formula & symmetry & case & observed & functional & volume [Å3/atom] \\
\hline
ScHfIr6 & P4/mmm & - & - & r2SCAN meta-GGA & 15.2 \\
orthorhombic NaAl$_{2}$F$_{7}$ & Cmcm & - & - & r2SCAN meta-GGA & 11.7 \\
monoclinic Zr$_{5}$N$_{4}$Se$_{4}$ & P2/m & - & - & r2SCAN meta-GGA & 17.8 \\
monoclinic CoMnF$_{6}$ & P2/c & - & - & r²SCAN+U & 12.2 \\
K2Na4Te3 & I4/mmm & - & - & r2SCAN meta-GGA & 34.1 \\
orthorhombic BaY$_{2}$NiO$_{5}$ & Immm & - & volume = 13.65 Å³/atom (diffraction) & DFT (PBE) & 13.8 \\
tetragonal TiFeCoGe & P4/nmm & spin-unpolarized & - & r2SCAN meta-GGA & 11.9 \\
tetragonal CsHgF & P4/nmm & - & - & r²SCAN+rVV10 & 28.0 \\
rhombohedral Y$_{2}$Fe$_{9}$Al$_{8}$ & R-3m & - & - & r2SCAN meta-GGA & 14.6 \\
monoclinic MgB$_{2}$O$_{4}$ & C2/c & - & - & r²SCAN+rVV10 & 9.6 \\
FrCs3Cl4 & Pm-3m & - & - & r²SCAN+rVV10 & 42.2 \\
orthorhombic Ga & Cmcm & - & volume = 18.68 Å³/atom (257 K, diffraction) & r2SCAN meta-GGA & 18.1 \\